AuPt4Mn5 (#123) was studied in PBEsol+DMFT (remark: not the ground state), where its largest lasting moment of a d shell in the paramagnet equals 3.989 μB and its largest instantaneous moment of a d shell equals 4.084 μB. Within hybrid DFT (HSE06), V2UO6 (#12) (remark: doubtful) is found to have a calculated band gap of 0.0 eV. Within DFT (LDA), BeNaP (#194) is found to have a volume of 16 Å³/atom. Within PET-OMAD-S (machine-learned potential), Mg2SrBa3Si4O14 (#8) (+3% uniaxial strain parallel to [010]) is found to have an energy relative to the unstrained cell of 4.881 meV/atom and a uniaxial stress, positive in tension of 3.602 GPa. Within GW (G0W0 from HSE06), HfGeO4 (C2/m) is found to have a calculated smallest direct gap of 6.574 eV and a median energy of the optical transitions of 12.51 eV. Within HSE12s, Ga2Au2Pd3 (#12) (-1% uniaxial strain parallel to [001]) is found to have a calculated band gap of 0.0 eV. SiSn (Pnnm) was studied in r²SCANh, where its calculated band gap equals 1.1 eV. Al3S4 (C2/m) was studied in rVV10, where its volume equals 18 Å³/atom. α-Bi2SeO5 was studied in rVV10, where its electron effective mass equals 0.63 m_e. Lu2S3 (Fddd) was studied in DFT (r2SCAN), where its onset of strong absorption (10 per μm) equals 3.047 eV, its reflectance at 589 nm equals 21.05 %, its refractive index at 589 nm equals 2.695, its extinction coefficient at 589 nm equals 0.000 and its refractive index at 193 nm equals 2.459. Sr2TiPbO6 (R3) (on the lattice of Sr2ZrPbO6) was studied in DFT (LDA), where its electron effective mass equals 0.52 m_e. Within hybrid DFT (HSE06), GaB3NP3 (Pm) is found to have a density of states within about 0.2 eV of the Fermi level of 0.019 states/eV per atom. Within SCAN, V2Ti2Si2C (#8) (at 12 GPa) is found to have a density of states within about 0.2 eV of the Fermi level of 0.580 states/eV per atom. Ni2RuTiGe2 (#99) was studied in DFT (r2SCAN), where its formation energy equals -0.3 eV/atom. Within DFT (PBEsol), Mo8Ni2Ta (#12) is found to have a lowest optical phonon at the zone centre (negative if imaginary) of 104.6 cm⁻¹. Within hybrid DFT (HSE06), FeB-type titanium monoboride (-2.4% isotropic strain within the (010) plane) is found to have a volume of 10 Å³/atom. In the lab, unstrained TiB (Pnma) shows a volume of 10.67 Å³/atom (diffraction).